First-principles data

compound  symmetry  case  theory  result  experiment
PdSiS3  C2/m  -0.75% uniaxial strain along [010]  HSE  calculated Eg (direct) 2.579 eV  -
ferroelectric orthorhombic HfO₂  -  -4.5% [001] uniaxial strain, lateral dimensions fixed  r2SCAN0  calculated Eg (direct) 7.349 eV  unstrained HfO2 (phase not stated): smallest direct gap = 5.9 eV
Li2TiF6  P-31m  +1.12% shear strain between [0001] and [1-100]  HSE  calculated Eg (direct) 6.979 eV  -
MgCdZn₂O₄  I-42m, no. 121  -  DD-PBE0  calculated Eg (direct) 2.643 eV  -
InBNP  R3m, no. 160  at a pressure of 10 GPa  HSEsol  calculated Eg (direct) 1.056 eV  -
LiYPdGe  F-43m  -  WC  calculated Eg (direct) 0.929 eV  -
YCuOSe  P4/nmm  -  HSE  calculated Eg (direct) 2.426 eV; direction-averaged hole mass mh (harmonic mean) 0.577 m₀  band gap = 2.58 eV (tetragonal layered LaCuOS-type, powder, diffuse reflectance)
ZrO2  P42/nmc  +1% uniaxial strain along [100]  r²SCAN  calculated Eg (direct) 4.634 eV  ZrO2 (tetragonal, P42/nmc): smallest direct gap = 5.87 eV (film, nanostructure, 5 nm layers in Al2O3 nanolaminate, Al2O3 absorption subtracted, optical transmission and reflection)
LaInO₃  P6₃/mmc, no. 194  -  HSE  calculated Eg (direct) 3.987 eV  -
Be3Zn2Se2Te3  R3m  -  PBE0  calculated Eg (direct) 2.710 eV  -
Ga₃AlP₃Sb  R3m, no. 160  same cell size and shape as Ga₃AlP₃As  HSE  calculated Eg (direct) 0.780 eV  -
Rb2AuH5  I4mm  +1.2% biaxial strain in the (001) plane  GGA-PBEsol  calculated Eg (direct) 1.651 eV  -
HfSe₂Cl₂  P-1, no. 2  -  GLLB-SC  calculated Eg (direct) 2.573 eV  -
MgGaAlO₄  Imma, no. 74  same cell size and shape as MgInAlO₄  HSE  calculated Eg (direct) 4.790 eV  -
Na₂TeI₆  P-31m, no. 162  -  HSE06+D3  calculated Eg (direct) 2.691 eV  -
CsCdClBr₂  P2₁/m, no. 11  -  r²SCAN  calculated Eg (direct) 3.754 eV  -